formula	symmetry	system	method	remark	electron affinity χ [eV]	experiment
In2Si2O7 (110) surface	C2/m	film thickness 5.2 Å	PBEsol	-	5.38	-
CdPbSeTe (11-20) surface	R3m	film thickness 6.5 Å	HSE06	-	3.13	-
ZnMg2STe2 (11-20) surface	P3m1	film thickness 4.3 Å	PBE	-	3.26	-
BiSbSeTe2	Pm	two-dimensional crystal, 2 monolayers	LDA	doubtful	4.67	-
M'-TaYO4 (010) surface	-	film thickness 16.3 Å	vdW-DF2	-	3.70	-
zhangpeishanite (BaFCl)	-	(100) facet, film thickness 8.9 Å	rev-vdW-DF2	-	1.65	-
AlGaP2 (100) surface	P-4m2	film thickness 13.6 Å	PBEsol	-	4.47	-
Ga2TeSe	P3m1	two-dimensional crystal, 3 monolayers	r2SCAN+D3(BJ)	doubtful	3.71	-
Al2TeSe	-	two-dimensional crystal	revPBE+D3	doubtful	3.44	-
YBr3	C2/m	two-dimensional crystal, 1-layer	PBE+D3(BJ)	-	3.46	-
MoTiN2O2 (001) surface	C2/m	film thickness 18.9 Å	r2SCAN	-	5.02	-
AlIn2As3 (100) surface	I-4m2	film thickness 8.4 Å	r2SCAN	-	3.88	-
Bi3SbTe6	-	neutral tellurium vacancy defect (site 5 of 6) in a sheet, 20-atom supercell	PBEsol+D3(BJ)	doubtful	4.43	-
MgCaGe (110) surface	F-43m	film thickness 14.4 Å	r2SCAN	-	2.80	-
Mo2WS6	Cm	two-dimensional crystal, 1-layer	optB88-vdW	-	4.42	-
cassiterite (SnO2)	-	(100) facet, film thickness 7.2 Å	PBEsol	-	6.39	SnO2 (P42/mnm): electron affinity = 4.45 eV
GaInSe2	P3m1	two-dimensional crystal, 2 monolayers	PBE+D3	-	4.64	-
hexagonal Na3Sb	P63/mmc	(0001) surface, 4.8 Å film	PBE	-	2.21	Na3Sb (hexagonal, P63/mmc): electron affinity = 2.5 eV (n-type photocathode)
ZnTe (110) surface	-	film thickness 10.7 Å	HSE06@PBE	-	3.07	ZnTe (F-43m): electron affinity = 3.53 eV
rutile-type ZrO2 (100) surface	P42/mnm	film thickness 12.3 Å	PBE	-	3.84	ZrO2 (phase not stated): electron affinity = 2.5 eV
MgZn2O3	Immm	(001) surface, 18.0 Å film	PBEsol	-	4.83	-
3R-WS2	R3m	sheet, 3 layers	PBE+D3(BJ)	doubtful	3.88	-
HfZrS4	C2/m	sheet, 2 layers	PBE+D3(BJ)	-	5.31	-
Sb2Se3	Pnma	two-dimensional crystal, 2 monolayers	RPBE+D3	-	3.87	Sb2Se3 (Pnma): electron affinity = 4.15 eV